Computed values

- CrTeI [Pmmn]: r²SCAN+rVV10 bulk modulus 25 GPa
- MgAlON [P4/mmm]: DFT (r2SCAN) bulk modulus 215 GPa
- Os2IrO6 [P42/mnm]: DFT (r2SCAN) bulk modulus 299 GPa
- SiP2O7 [C2/c]: DFT (r2SCAN) bulk modulus 164 GPa
- BaIn2Ge6As2 [P63/mmc]: DFT (r2SCAN) bulk modulus 58 GPa
- Rb2PdCr2Te4 [P42/nnm]: r²SCAN+rVV10 bulk modulus 26 GPa
- Ti2Co3IrIn2 [Pn-3m]: DFT-PBEsol bulk modulus 191 GPa
- tristrontium aluminate [I4/mmm]: DFT (r2SCAN) bulk modulus 134 GPa
- TaHf3PaCa3O14 [R-3m]: DFT (r2SCAN) bulk modulus 163 GPa
- magnesium metasilicate [Fddd]: DFT (r2SCAN) bulk modulus 175 GPa [experiment: MgSiO3 (Pnma): bulk modulus = 264 GPa (Brillouin scattering)]
- RuSr4O6 [R-3c]: DFT (r2SCAN) bulk modulus 106 GPa
- LiGeTe2 [P2/m]: r²SCAN+rVV10 bulk modulus 28 GPa
- Rb3SbTe4 [R3c]: r²SCAN+rVV10 bulk modulus 12 GPa
- Fe17O24 [Cm]: r²SCAN+U bulk modulus 163 GPa
- Cu2MoO5 [C2/m]: r²SCAN+U bulk modulus 107 GPa
- RuFe3Ca2Ge4 [P1]: DFT (r2SCAN) bulk modulus 92 GPa